DFT results

formula & symmetry & system & method & remark & result & observed \\
\hline
Cu$_2$PdTe$_6$ & P$\bar{3}$1m, trigonal & +1.5% biaxial strain in the (0001) plane & hybrid DFT (HSE06) & - & computed bandgap energy 0.00 eV & - \\
YAuO2 & P63/mmc & - & DFT (LDA) & - & E$_{form}$ -2.52 eV/atom & - \\
Mg$_3$Ni$_2$Mn & P4/mmm, tetragonal & - & MACE-MPA-0 (machine-learned potential) & not the ground state & single-crystal elastic constant C44 63.22 GPa; highest Gamma-point phonon wavenumber of the calculated cell 256.6 cm⁻¹; ν$_{VRH}$ 0.292; longitudinal sound velocity v$_l$ (polycrystalline) 5.040 km s⁻¹; polycrystalline shear wave velocity 2.730 km s⁻¹; θ$_D$ from elastic constants 365.1 K & - \\
silicon pyrophosphate & P6$_3$/m, hexagonal & - & DD-RSH-CAM & - & computed smallest direct gap 11.16 eV & - \\
sodium yttrium oxide & R$\bar{3}$m, rhombohedral & - & GW (G0W0 from PBEsol) & - & computed smallest direct gap 6.257 eV & - \\
VNa$_2$S$_2$F & C2/m, monoclinic & +2.25% shear strain between [010] and [100] & PBEsol+DMFT & - & highest long-lived on-site d-electron moment in the paramagnetic (PM) phase 1.713 μ_B; largest instantaneous d-shell moment m$_{inst}$ 2.299 μ_B; mass enhancement m*/m 3.218 & - \\
In2Ge & Fm-3m & - & WC & - & E$_{form}$ 0.10 eV/atom & - \\
C$_8$H$_{10}$N$_2$O$_3$ & Cc, monoclinic & at 4 GPa & r²SCAN+D3(BJ) & - & a-axis length 13.26 Å; ρ$_{calc}$ 1.719 g/cm3; average nearest-neighbor distance 1.132 Å; shortest N nearest-neighbour distance 1.027 Å; distance from nitrogen to the furthest atom in its first coordination sphere 1.352 Å; ΔV/V -17.02 % & C8H10N2O3 (Cc): a = 14.15, b = 9.285, c = 8.108 Å (single crystal, 223 K, single-crystal X-ray diffraction, on the paper's own axes) \\
CdHgMg$_2$Te$_4$ & P3m1, trigonal & - & SevenNet-0 (machine-learned potential) & - & single-crystal elastic constant C44 9.65 GPa; ν$_{VRH}$ 0.363; longitudinal sound velocity v$_l$ (polycrystalline) 3.166 km s⁻¹; polycrystalline shear wave velocity 1.468 km s⁻¹; θ$_D$ from elastic constants 149.7 K & - \\
Ag$_2$BeSiS$_4$ & P1, triclinic & - & DFT (r2SCAN) & doubtful & hole effective mass m$_h$* harmonically averaged over directions 1.454 m₀ & - \\
In$_7$N$_3$Sb$_2$As$_2$ & P1, triclinic & at 2 GPa & DFT-PBEsol & - & volume 22.4 Å³/atom & - \\
Mg3HgS2Se2 & R3m & - & DFT (r2SCAN) & - & volume 25.2 Å³/atom & - \\
Sn$_4$InAu & I$\bar{4}$m2, tetragonal & on the lattice of AuAgSn4 & DFT-PBEsol & - & mean density of states in a window of roughly ±0.2 eV centred on E$_F$ 0.512 states/eV per atom & - \\
yttrium zirconate & C2/m, monoclinic & - & DFT-PBEsol & - & E$_{form}$ -3.53 eV/atom & Y2Zr2O7 (Fm-3m): formation enthalpy -3.8838 eV/atom (298 K) \\
MnEu$_2$H$_6$ & P$\bar{3}$m1, trigonal & - & LDA+U & - & net magnetization 1.66 μ_B/atom & - \\
PbCdLi$_2$O$_4$ & P2/m, monoclinic & - & hybrid DFT (HSE06) & - & computed bandgap energy 2.02 eV & - \\
Cd$_5$ZrSc$_4$ & P4/mmm, tetragonal & - & DFT-PBEsol & - & E$_{form}$ -0.28 eV/atom & - \\
ordered Ni$_{3}$In$_{0.5}$Al$_{0.25}$Ga$_{0.25}$ & I4/mmm, No. 139 & - & SevenNet-l3i5 (machine-learned potential) & - & E$_{form}$ -0.23 eV/atom & - \\
NiPt$_2$Co$_2$ & Imm2, orthorhombic & - & DFT (r2SCAN) & - & mean density of states in a window of roughly ±0.2 eV centred on E$_F$ 0.927 states/eV per atom; spin polarisation in the vicinity of the Fermi level -68.65 %; maximum spin magnetic moment on a single atom 2.029 μ_B & - \\
Ta$_2$NiCl$_{12}$ & P$\bar{1}$, triclinic & - & hybrid DFT (HSE06) & - & net magnetization 0.13 μ_B/atom & - \\
Rh$_{12}$NbHf$_3$ & Im$\bar{3}$m, cubic & at 6 GPa & PET-MAD-S 1.6 (machine-learned potential) & - & volume 14.5 Å³/atom & - \\
SrBi2TiO6 & R3 & at 6 GPa & hybrid DFT (HSE06) & - & CBM effective mass 0.87 m₀ & - \\
monoclinic benzene (C$_6$H$_6$) & P2$_1$/c, monoclinic & at 1.5 GPa & HSE06+D3 & - & CBM effective mass 1.18 m₀ & - \\
Pd$_3$Co & P4/nmm, tetragonal & - & PBEsol+SOC & - & mean density of states in a window of roughly ±0.2 eV centred on E$_F$ 1.432 states/eV per atom; maximum spin magnetic moment on a single atom 1.831 μ_B; largest single-atom μ$_{orb}$ (magnitude) 0.084 μ_B & Pd3Co (phase not stated): ordered moment 2 μB (for Co, neutron diffraction) \\
In2PSb & P-4m2 & at 1.5 GPa & DFT-PBEsol & - & volume 23.1 Å³/atom & - \\
Sn$_2$CdMgPb$_2$Se$_6$ & C2, monoclinic & -0.5% biaxial strain in the (010) plane & hybrid DFT (HSE06) & - & a-axis length 7.279 Å; b 12.66 Å; c-axis length 7.281 Å; ρ$_{calc}$ 6.683 g/cm3; average nearest-neighbor distance 2.844 Å; shortest Se nearest-neighbour distance 2.751 Å & - \\
lanthanum yttrium oxide & P3m1, trigonal & - & hybrid DFT (HSE06) & - & computed bandgap energy 5.60 eV & - \\
mercury telluride & F$\bar{4}$3m, cubic & -2% biaxial strain in the (110) plane & B1WC & doubtful: the k-mesh, or the interpolation on it, may be too coarse & computed bandgap energy 0.34 eV & unstrained HgTe (F-43m): band gap 0.0 eV (300 K) \\
NiBa$_3$ & Cmmm, orthorhombic & - & DFT-PBEsol & - & volume 45.3 Å³/atom & - \\
SnZn$_2$PbTe$_4$ & Pmmm, orthorhombic & - & DFT (r2SCAN) & - & volume 28.8 Å³/atom & - \\
AlKSe$_2$ & I$\bar{4}$2d, tetragonal & at 6 GPa & MACE-MPA-0+D3(BJ) (machine-learned potential) & - & volume 23.7 Å³/atom & - \\
SrPtO3 & Imma & - & MACE-MPA-0 (machine-learned potential) & - & volume 13.1 Å³/atom & - \\